Simulation summary

MACE-MPA-0 (machine-learned potential) run on AgPtCoRu [Pmmm] (remark: without LO-TO splitting) finished: highest-frequency Γ mode without LO–TO splitting = 209 1/cm
PBEsol run on Al4AsSb3 [I-42m], -1.2% biaxial strain in the (001) plane (remark: without LO-TO splitting) finished: highest-frequency Γ mode without LO–TO splitting = 354 1/cm
LCBOP (force field) run on C, two-dimensional crystal, strained +0.8% along both in-plane axes (remark: without LO-TO splitting) finished: highest-frequency Γ mode without LO–TO splitting = 1464 1/cm
PET-MAD-S 1.6 (machine-learned potential) run on ordered Hg₀.₇₅Zn₀.₂₅Te [Cmmm] (remark: without LO-TO splitting) finished: highest-frequency Γ mode without LO–TO splitting = 184 1/cm
PBEsol run on ordered Sc₀.₅Al₀.₅N [P4/mmm] (remark: without LO-TO splitting) finished: highest-frequency Γ mode without LO–TO splitting = 630 1/cm
PBE run on LaB₆ [Pm-3m], +4.5% shear deformation between [110] and [001] (remark: without LO-TO splitting) finished: highest-frequency Γ mode without LO–TO splitting = 1258 1/cm; vs experiment: unstrained LaB6 (Pm-3m): highest zone-centre phonon = 1234 cm⁻¹ (powder, Raman scattering)
PET-MAD-S 1.6 (machine-learned potential) run on ordered CoGa₀.₅Al₀.₅ [P4/mmm], under biaxial strain of +1.6% in the (100) plane (remark: without LO-TO splitting) finished: highest-frequency Γ mode without LO–TO splitting = 370 1/cm
EAM (force field) run on Fe2PtPdNi4 [Pmmm] (remark: without LO-TO splitting) finished: highest-frequency Γ mode without LO–TO splitting = 294 1/cm
PBEsol run on Pt₂NiRu [P4/mmm] (remark: without LO-TO splitting) finished: highest-frequency Γ mode without LO–TO splitting = 223 1/cm
PBEsol run on γ-CuBr, under biaxial strain of +2% in the (111) plane (remark: without LO-TO splitting) finished: highest-frequency Γ mode without LO–TO splitting = 140 1/cm; vs experiment: unstrained CuBr (F-43m): highest zone-centre phonon = 135 cm⁻¹ (77 K, inelastic neutron scattering)
TPSS run on ordered PbS₀.₅Se₀.₅ [P4/mmm], uniaxial [001] strain of +3%, laterally clamped (remark: without LO-TO splitting) finished: highest-frequency Γ mode without LO–TO splitting = 84 1/cm
r²SCAN run on zinc blende GaP [F-43m] (remark: without LO-TO splitting) finished: highest-frequency Γ mode without LO–TO splitting = 362 1/cm; vs experiment: highest zone-centre phonon = 366 cm⁻¹ (300 K, infrared reflectivity)